{"compound": "LiNbO3-type TiMgO3", "space_group": "R3c", "method": "r2SCAN meta-GGA", "atomic volume [Å³/atom]": 10.2, "measured": "TiMgO3 (R-3): volume 10.25 Å³/atom (diffraction)"}
{"compound": "wurtzite InP", "space_group": "P63mc", "method": "r2SCAN meta-GGA", "atomic volume [Å³/atom]": 25.8, "measured": "InP (F-43m): volume 25.03 Å³/atom (diffraction)"}
{"compound": "BaRhSi", "space_group": "P213", "method": "r2SCAN+rVV10", "atomic volume [Å³/atom]": 24.1}
{"compound": "MnB2O4", "space_group": "C2", "method": "r2SCAN+U", "atomic volume [Å³/atom]": 8.4}
{"compound": "InCsBr2", "space_group": "Pmm2", "method": "r2SCAN+rVV10", "atomic volume [Å³/atom]": 35.5}
{"compound": "CaCuN", "space_group": "P42/mmc", "method": "r2SCAN meta-GGA", "atomic volume [Å³/atom]": 15.1}
{"compound": "TaO2Cl2", "space_group": "C2/c", "method": "r2SCAN+rVV10", "atomic volume [Å³/atom]": 18.4}
{"compound": "FeK2O4", "space_group": "Fd-3m", "method": "r2SCAN+U", "atomic volume [Å³/atom]": 16.1}
{"compound": "Ba2MoO5", "space_group": "Pnma", "method": "r2SCAN+rVV10", "atomic volume [Å³/atom]": 15.0}
{"compound": "CsRuO3", "space_group": "P-6m2", "method": "r2SCAN+rVV10", "atomic volume [Å³/atom]": 17.2}
{"compound": "Be2Cu3Li", "space_group": "C2221", "system": "spin polarization neglected", "method": "r2SCAN meta-GGA", "atomic volume [Å³/atom]": 10.8}
{"compound": "CoLi2H7", "space_group": "Imm2", "method": "r2SCAN meta-GGA", "atomic volume [Å³/atom]": 7.0}
{"compound": "TaLaRa2O6", "space_group": "I4/m", "method": "r2SCANh", "atomic volume [Å³/atom]": 16.7}
{"compound": "Zn2Mn2LiP3", "space_group": "Imm2", "method": "r2SCAN+rVV10", "atomic volume [Å³/atom]": 16.9}
{"compound": "Sc4CoLaI8", "space_group": "P4/m", "method": "r2SCAN+U+rVV10", "atomic volume [Å³/atom]": 35.5}
{"compound": "delafossite LuAgO2", "method": "DFT (PBE)", "atomic volume [Å³/atom]": 16.1}